Simulation summary

Calculations on UTiNb2O10 in Fddd with DFT (r2SCAN) yield a static relative permittivity of 37.4. Calculations on Zn₂Hg in P6/mmm, hexagonal with r²SCAN+rVV10 yield a net spin moment of 0.00 Bohr magnetons per atom. Calculations on MgRu4Si3 in P4/mmm with DFT (r2SCAN) yield a B0 of 243 GPa. With DFT (r2SCAN), we obtain for PbMg₄CaGe₂ in P4/mmm, tetragonal a maximum zone-center phonon frequency without the nonanalytic correction of 278 cm-1, a lowest optical phonon frequency of 45 cm-1 and an in-phase vibration frequency of Ca and its periodic replicas of 97 cm-1. Calculations on Al₃Be₂RuTh₃ in P-62m, hexagonal with DFT (r2SCAN) yield a D_calc of 8.24 g/cm³, an energy above the convex hull of competing phases of 64 meV/atom, an atomisation energy per atom of 5.10 eV/atom and an electronic DOS g(EF) of 0.78 per eV per atom. Calculations on RhSn in P21/c with DFT (r2SCAN) yield a cell volume per atom of 17.1 Å³/atom. When RhSn (P213) is measured, the volume is 16.92 Å³/atom (diffraction). Calculations on Mo₆NaS₈ in P-3, trigonal with DFT (r2SCAN) yield a computed band gap of 0.00 eV. As measured, Mo6NaS8 (Chevrel, R-3) has a band gap of 0 eV (a metal, no gap). With vdW-DF3-opt2, we obtain for NbAuHg₂F₆ in P-31m, trigonal a cell volume per atom of 15.8 Å³/atom. Calculations on PdSb₃As₃P in Pm-3m, cubic with DFT-LDA yield a computed band gap of 0.00 eV. With DFT (PBEsol), we obtain for Zn₅Li₇Ge₃ in P-43m, cubic a cell volume per atom of 14.5 Å³/atom. With DFT (r2SCAN), we obtain for Al₅Ta₃C₂ in P-3m1, trigonal a computed band gap of 0.00 eV. With PBEsol, quasi-harmonic to first order, we obtain for Zr₃NaN₄ in Pm-3m, cubic an αL (directional mean, 300 K, PBEsol) of 9.4 ×10⁻⁶ K⁻¹, an average αL (PBEsol, 300–1000 K) of 10.6 ×10⁻⁶ K⁻¹, a Grüneisen γ (PBEsol, 300 K) of 2.28 and a thermal pressure coefficient αK_T at 300 K (PBEsol) of 6.37 MPa/K. Calculations on Na3MoO3N in Cm with hybrid DFT (HSE06) yield a computed minimum direct band gap of 4.98 eV. With r²SCAN+rVV10, we obtain for SnBaGe₃O₉ in P-6c2, hexagonal a net spin moment of 0.00 Bohr magnetons per atom. With DFT (r2SCAN), we obtain for Pt₈La₃ in P-4m2, tetragonal a cell volume per atom of 21.1 Å³/atom. With r²SCAN+rVV10, we obtain for PtNa₂P in Cmcm, orthorhombic an energy above the convex hull of competing phases of 19 meV/atom and an electronic DOS g(EF) of 0.59 per eV per atom. With a learned potential, on a structure that the potential relaxed and DFT didn't, we obtain for Na4PdO2 in R-3m a volume after relaxation with a machine-learning interatomic potential instead of DFT of 14.71 Å³/atom, an E_f (MLIP energy and geometry, not DFT-relaxed) of -1.066 eV/atom and a MLIP energy above competing phases (MLIP-relaxed structure, no DFT relaxation) of 150 meV/atom. Calculations on spinel CdAl2O4 in Fd-3m with a calculation of effective masses (r²SCAN on HSE06's structure, without spin-orbit coupling) yield an effective hole mass mh* along the direction of smallest mass of 1.53 m₀, a largest principal effective mass of holes of 1.53 m₀, a VB1–VB2 splitting at the VBM of 0.07 eV, a minimum CB to CB+1 separation ΔE_min around the CBM of 4.02 eV, a smallest energy separation to the next band among states near the valence band maximum of 0.00 eV and a splitting between the spin-up and spin-down conduction band minima of 0.00 eV. Calculations on Tl₂YbCa₂H₂ in I4/mmm, tetragonal with DFT (r2SCAN) yield a D_calc of 7.31 g/cm³, an energy above the convex hull of competing phases of 8 meV/atom, an atomisation energy per atom of 2.75 eV/atom and an electronic DOS g(EF) of 0.38 per eV per atom. Calculations on MgAgAs-type NiLuSb with DFT (r2SCAN) yield a net spin moment of 0.00 Bohr magnetons per atom. With hybrid DFT (HSE06), we obtain for Y3InSb4O16 in P2 a computed electronic band gap Eg with SOC included of 3.63 eV, a D_calc of 5.99 g/cm³ and an energy above the convex hull of competing phases of 115 meV/atom. With optB86b-vdW, we obtain for CaSeO₂ in P3, trigonal a D_calc of 3.50 g/cm³ and an energy above the convex hull of competing phases of 213 meV/atom. With r²SCAN+rVV10, we obtain for ordered LiI₀.₅Cl₀.₅ in P3m1, trigonal a net spin moment of 0.00 Bohr magnetons per atom. Calculations on AcTe3S in P4/nmm with r²SCAN+rVV10 yield a hyperbolic bandwidth of 2.92 eV, a C* value in CIELAB colour space of 6, a perceptual lightness L* of 83, a colour coordinate a* of -1, a CIELAB yellow-blue coordinate b* of 6 and a lowest principal plasma energy of 0.10 eV.